With PET-MAD-S 1.6 (machine-learned potential), we obtain for GaBPSb in P3m1 a lowest zone-centre optic mode frequency (negative when imaginary) of 84.41 1/cm.
Calculations on AlCu2InO4 in P-3m1 with r2SCAN+D3(BJ) yield a second-order elastic constant C33 of 479.3 GPa, a second-order elastic constant C44 of 26.16 GPa, a Poisson's ratio (Voigt–Reuss–Hill average) of 0.353, an isotropic aggregate VP of 6.235 km/s, an aggregate shear-wave velocity VS of 2.970 km/s and a θD from the mean sound velocity of 439.1 K.
With DFT (PBE), we obtain for perovskite-type LuRh3B an atomic volume of 14.5 Å³/atom. In the lab, it shows a volume of 13.99 Å³/atom (diffraction).
With DFT (PBEsol), we obtain for Ga6PN5 in P31m an atomic volume of 12.6 Å³/atom.
With DFT (PBEsol), we obtain for ordered Al0.75In0.25N in I4/mmm (+1.2% strain applied along the [001] axis) an average transverse strain of -0.350 %.
Calculations on KLiH2O2 in C2 with PBEsol+D3(BJ) (remark: doubtful: it relaxed to a cell whose proportions differ from the given one's by over 8%) yield a CBM effective mass of 0.55 m_0.
Calculations on Pb4SSe3 in Pmmm with PET-MAD-S 1.6 (machine-learned potential) yield an enthalpy of formation of -0.69 eV per atom.
Calculations on rutile GeO2 in P42/mnm with GW (G0W0@PBE) yield a theoretical electronic band gap of 3.66 eV. Experimentally, it has a band gap of 4.68 eV (rutile, 10 K, optical absorption).
Calculations on LuIn2Ga in P4/mmm (+1.6% uniaxial strain along [100]) with PBE+D3(BJ) yield a DOS within ~0.2 eV of EF of 0.398 states/eV per atom, a ⟨vF⟩ of 7.439 10⁵ m/s and a uniaxial normal stress (compression negative) of 1.388 GPa.
With DFT-LDA, we obtain for Ge4N4OS in Cm (+2% uniaxial strain along [010], other dimensions held) a CBM effective mass of 0.29 m_0.
With DFT (PBEsol), we obtain for TiAl3O6 in R3 a DOS within ~0.2 eV of EF of 0.482 states/eV per atom, a near-EF spin polarization of 100 % and a largest local magnetic moment (spin contribution) of 0.770 μB.
Calculations on Sb2GaP2As in P3m1 (in the In2GaP2As lattice) with PBE+D3(BJ) yield a DOS within ~0.2 eV of EF of 0.474 states/eV per atom.
Calculations on Sc2InGaAl2N6 in P1 with SCAN (remark: doubtful) yield a CBM effective mass of 0.71 m_0.
Calculations on Li6ZnCl8 in Fm-3m with MACE-MPA-0 (machine-learned potential) yield an isotropic aggregate VP of 4.859 km/s, an aggregate shear-wave velocity VS of 2.738 km/s and a θD from the mean sound velocity of 342.8 K.
Calculations on Pb3Hg3Se2Te4 in P3m1 with PBE+D3(BJ) (remark: doubtful: the gap is so narrow that the bands may be inverted) yield a reciprocal of the direction-averaged inverse hole effective mass of 0.113 m_0.
Calculations on BaPbSn2O6 in Amm2 with rev-vdW-DF2 yield a theoretical direct band gap of 1.515 eV.
Calculations on Y2PtZn in P4/mmm (-0.5% (001) biaxial strain) with DFT (PBE) yield an atomic volume of 22.1 Å³/atom.
With DFT-LDA, we obtain for TiWO5 in I4mm (remark: doubtful) a CBM effective mass of 0.35 m_0.
Calculations on an atomically thin sheet of InS with DFT (PBE) yield a nearest-neighbor distance averaged over all atoms of 2.552 Å, a separation of the outermost nuclei along the surface normal of 3.122 Å, an a of 3.963 Å, a b-axis length of 11.10 Å and a mean S-site bond distance (CN = 3) of 2.569 Å.
Calculations on In2Ga2NAs3 in Pm with DFT (PBEsol) yield a bulk modulus of 71 GPa.
With DFT (PBEsol), we obtain for a sheet of Ge2SSe (-2.4% biaxial strain in its plane) (remark: doubtful) a CBM effective mass of 0.22 m_0.
Calculations on W2Re2S4TeSe3 in Pm (at 0.5 GPa) with r2SCAN+rVV10 yield a theoretical electronic band gap of 0.00 eV.
Calculations on ordered Hf0.75Ti0.25S2 in P-4m2 with SevenNet-l3i5 (machine-learned potential) (remark: without LO-TO splitting) yield a top zone-centre optical mode of 370 1/cm.
With SevenNet-l3i5 (machine-learned potential), we obtain for ZrNb3O8 in Cm an enthalpy of formation of -2.59 eV per atom.